Simulation summary

Q: What does isotropic Eliashberg theory in r2SCAN give for Nb2ZrGe6 (space group C222, #21)?
A: The isotropic Eliashberg T_c is 0.0 K.

Task: estimate the isotropic Eliashberg theory in r2SCAN result for Tc5Si3 (space group P6_3/mcm, #193) (spin-orbit: if heavy).
Answer: isotropic Eliashberg T_c 1.2 K

Q: What does isotropic Eliashberg theory in PBEsol give for Pb3Sn2 (space group Cmcm)?
A: The isotropic Eliashberg T_c is 5.3 K.

Q: What does Eliashberg theory (on r2SCAN's linear response, with PBEsol's spin-orbit correction) give for HfZrN2 (space group P4/mmm) (spin-orbit: if heavy)?
A: The isotropic Eliashberg T_c is 13.1 K, the r2SCAN superconducting critical temperature from the anisotropic Eliashberg equations with any spin–orbit coupling (SOC) correction applied is 13.8 K, the total EPC strength is 0.88, the logarithmic average phonon frequency ω_log in r2SCAN, including any spin-orbit correction is 26.0 meV, the Sommerfeld constant from r2SCAN with any spin-orbit coupling correction included is 5.52 mJ/(mol K²) and the r2SCAN London penetration depth λ_L in the clean limit, including any SOC correction is 30 nm.

Task: estimate the Eliashberg theory (on r2SCAN's linear response, with PBEsol's spin-orbit correction) result for Pt6RhMg4As6 (space group Im-3m, #229) (spin-orbit: if heavy).
Answer: isotropic Eliashberg T_c 3.6 K, r2SCAN superconducting critical temperature from the anisotropic Eliashberg equations with any spin–orbit coupling (SOC) correction applied 4.0 K, total EPC strength 0.84, logarithmic average phonon frequency ω_log in r2SCAN, including any spin-orbit correction 8.0 meV, Sommerfeld constant from r2SCAN with any spin-orbit coupling correction included 24.44 mJ/(mol K²) and r2SCAN London penetration depth λ_L in the clean limit, including any SOC correction 97 nm

Q: What does isotropic Eliashberg theory in r2SCAN give for Al2MgSi2 (space group P-3m1, #164) (spin-orbit: if heavy)?
A: The isotropic Eliashberg T_c is 0.0 K.

Task: estimate the isotropic Eliashberg theory in r2SCAN result for ordered Ga0.25Al0.75 (space group Pm-3m, #221) (spin-orbit: if heavy).
Answer: isotropic Eliashberg T_c 1.9 K

Task: estimate the isotropic Eliashberg theory in r2SCAN result for Pd12P2H5 (space group P4mm) (spin-orbit: if heavy).
Answer: isotropic Eliashberg T_c 13.0 K

Q: What does Eliashberg theory (on r2SCAN's linear response, with PBEsol's spin-orbit correction) give for LaHfN2 (space group R-3m) (spin-orbit: if heavy)?
A: The isotropic Eliashberg T_c is 2.8 K, the r2SCAN superconducting critical temperature from the anisotropic Eliashberg equations with any spin–orbit coupling (SOC) correction applied is 3.0 K, the total EPC strength is 0.55, the logarithmic average phonon frequency ω_log in r2SCAN, including any spin-orbit correction is 24.6 meV, the Sommerfeld constant from r2SCAN with any spin-orbit coupling correction included is 3.91 mJ/(mol K²) and the r2SCAN London penetration depth λ_L in the clean limit, including any SOC correction is 46 nm.

In experiments on RhGe (Pnma), the superconducting temperature is 0.96 K.
Task: estimate the isotropic Eliashberg theory in r2SCAN result for orthorhombic RhGe (spin-orbit: if heavy).
Answer: isotropic Eliashberg T_c 2.1 K

Task: estimate the isotropic Eliashberg theory in r2SCAN result for Ti2Mo2In (space group I4/mmm).
Answer: isotropic Eliashberg T_c 0.5 K

Q: What does isotropic Eliashberg theory in r2SCAN give for PdRh5La2B4 (space group Pmmm, #47) (spin-orbit: if heavy)?
A: The isotropic Eliashberg T_c is 2.2 K.

Q: What does isotropic Eliashberg theory in r2SCAN give for Sc4S3 (space group Cmmm, #65)?
A: The isotropic Eliashberg T_c is 0.1 K.

Q: What does isotropic Eliashberg theory in r2SCAN give for Zr2O3 (space group P4_2/nmc, #137)?
A: The isotropic Eliashberg T_c is 1.7 K.

Q: What does isotropic Eliashberg theory in PBEsol give for CaB2 (space group P6/mmm, #191)?
A: The isotropic Eliashberg T_c is 16.9 K.

Q: What does isotropic Eliashberg theory in r2SCAN give for Sc2N (space group R-3m)?
A: The isotropic Eliashberg T_c is 0.4 K.

Q: What does Eliashberg theory (on r2SCAN's linear response, with PBEsol's spin-orbit correction) give for CoTe5 (space group P-3m1, #164) (spin-orbit: if heavy)?
A: The isotropic Eliashberg T_c is 2.3 K, the r2SCAN superconducting critical temperature from the anisotropic Eliashberg equations with any spin–orbit coupling (SOC) correction applied is 2.3 K, the total EPC strength is 0.75, the logarithmic average phonon frequency ω_log in r2SCAN, including any spin-orbit correction is 7.0 meV, the Sommerfeld constant from r2SCAN with any spin-orbit coupling correction included is 9.02 mJ/(mol K²) and the r2SCAN London penetration depth λ_L in the clean limit, including any SOC correction is 108 nm.

Q: What does isotropic Eliashberg theory in PBEsol give for Ta5TmB12 (space group Pmmm, #47)?
A: The isotropic Eliashberg T_c is 3.7 K.

Task: estimate the isotropic Eliashberg theory in r2SCAN result for NdTh4As5 (space group I4/m).
Answer: isotropic Eliashberg T_c 0.0 K

Q: What does isotropic Eliashberg theory in PBEsol give for Ti4AlN5 (space group I4/mmm, #139)?
A: The isotropic Eliashberg T_c is 12.7 K.

Q: What does isotropic Eliashberg theory in r2SCAN give for ScSe (space group P6_3/mmc, #194)?
A: The isotropic Eliashberg T_c is 0.0 K.

Q: What does isotropic Eliashberg theory in r2SCAN give for Nb4Ba3O12 (space group Im-3m, #229) (spin-orbit: if heavy)?
A: The isotropic Eliashberg T_c is 0.0 K.

Task: estimate the Eliashberg theory (on r2SCAN's linear response, with PBEsol's spin-orbit correction) result for Ti2ZrHf2N5 (space group I4/mmm, #139) (spin-orbit: if heavy).
Answer: isotropic Eliashberg T_c 16.9 K, r2SCAN superconducting critical temperature from the anisotropic Eliashberg equations with any spin–orbit coupling (SOC) correction applied 18.4 K, total EPC strength 1.15, logarithmic average phonon frequency ω_log in r2SCAN, including any spin-orbit correction 19.9 meV, Sommerfeld constant from r2SCAN with any spin-orbit coupling correction included 20.19 mJ/(mol K²) and r2SCAN London penetration depth λ_L in the clean limit, including any SOC correction 40 nm

Q: What does Eliashberg theory (on r2SCAN's linear response, with PBEsol's spin-orbit correction) give for Ge2Te3 (space group P-3m1, #164) (spin-orbit: if heavy)?
A: The isotropic Eliashberg T_c is 3.0 K, the r2SCAN superconducting critical temperature from the anisotropic Eliashberg equations with any spin–orbit coupling (SOC) correction applied is 3.0 K, the total EPC strength is 0.78, the logarithmic average phonon frequency ω_log in r2SCAN, including any spin-orbit correction is 7.7 meV, the Sommerfeld constant from r2SCAN with any spin-orbit coupling correction included is 9.98 mJ/(mol K²) and the r2SCAN London penetration depth λ_L in the clean limit, including any SOC correction is 61 nm.